{"formula": "Ge₂ZnS₂Te", "sg": "P3m1", "case": "in the Ge₂SnS₂Te lattice", "xc": "HSEsol+SOC", "computed E_g^dir [eV]": 0.637}
{"formula": "Ge₃Ga₃Sb₃SeS₂", "sg": "P31m", "case": "-1% [112̄0] uniaxial strain", "xc": "HSE06+D3(BJ)", "computed E_g^dir [eV]": 0.740, "strain energy per atom [meV/atom]": 0.686, "uniaxial normal stress (compression negative) [GPa]": -0.881}
{"formula": "PdBaTe₂O₆", "sg": "C2/c", "xc": "SCAN0", "computed E_g^dir [eV]": 4.580}
{"formula": "Nb₂MgO₆", "sg": "C2/m", "experiment": "Nb2MgO6 (Pbcn): optical gap 4.2 eV (single crystal, 15 K, optical absorption edge)", "xc": "HISS+SOC", "computed E_g^dir [eV]": 6.497, "direction-averaged hole mass m_h (harmonic mean) [m₀]": 2.338}
{"formula": "MgSr₅O₆", "sg": "C2/m", "xc": "HSE", "computed E_g^dir [eV]": 5.036}
{"formula": "stannite-type HgCu₂SiTe₄", "case": "+1.6% uniaxial deformation along [100], cell otherwise fixed", "xc": "PBE0+SOC", "computed E_g^dir [eV]": 1.184, "strain energy per atom [meV/atom]": 1.614, "uniaxial normal stress (compression negative) [GPa]": 1.140}
{"formula": "CaSnN2", "sg": "P4/nmm", "experiment": "CaSnN2 (R-3m): band gap 2.3 eV (UV-vis diffuse reflectance)", "xc": "HSE", "computed E_g^dir [eV]": 2.211}
{"formula": "BiAuSr₂O₆", "sg": "C2/m", "case": "under biaxial strain of +1.6% in the (010) plane", "xc": "HSE", "computed E_g^dir [eV]": 3.030}